Computed values

[r²SCAN+rVV10] Ta3SeS5 (P31m): formation energy = -1.1 eV per atom
[r²SCAN+rVV10] NaSb5S8 (P-1): formation energy = -0.4 eV per atom
[rev-vdW-DF2] WOCl4 (I4): density = 4.04 g/cm³; vs measured: density 3.95 g/cm³ (tetragonal)
[r²SCAN+rVV10] KTiPSe5 (C2/m): formation energy = -0.9 eV per atom
[hybrid DFT (HSE06)] NaCdP (P4/nmm): calculated band gap = 1.0 eV
[hybrid DFT (HSE06)] KIBrCl (C2/m): calculated band gap = 2.7 eV
[DFT (r2SCAN)] Cs6AuPb8 (R-3): volume = 48 Å³ per atom
[DFT (r2SCAN)] ScHfAsTe2 (R3m): phonon-limited resistivity at 300 K = 70 μΩ cm
[DFT (r2SCAN)] Nb3SbS6 (P6_3/mcm): ratio of the lattice thermal conductivity in r2SCAN at 300 K in the best direction to that in the worst = 2.4, lattice thermal conductivity in r2SCAN at 300 K in the worst direction = 3.59 W/(m K), mean width of the phonons, as a share of their frequency, in r2SCAN at 300 K = 0.8 %, lattice thermal conductivity in its best direction at 300 K by the Boltzmann equation in r2SCAN = 8.77 W/(m K), free path beyond which half of the heat is carried at 300 K by the Boltzmann equation in r2SCAN = 34.4 nm, mean lattice thermal conductivity with one isotope of each element at 300 K by the Boltzmann equation in r2SCAN = 7.10 W/(m K)
[DFT (r2SCAN)] monoclinic LaTaO4 (P21/c): static dielectric constant = 64; vs measured: static permittivity 21.2 (monoclinic P21/c, ceramic, 300 K, infrared reflectivity fit)
[DFT (r2SCAN)] Sr3SnS4 (Fmm2): density = 3.86 g/cm³, energy above competing phases = 15 meV/atom, cohesive energy = 4.52 eV/atom
[r²SCAN+rVV10] KAg3S2 (P-3m1): density = 4.61 g/cm³, energy above competing phases = 59 meV/atom, cohesive energy = 3.20 eV/atom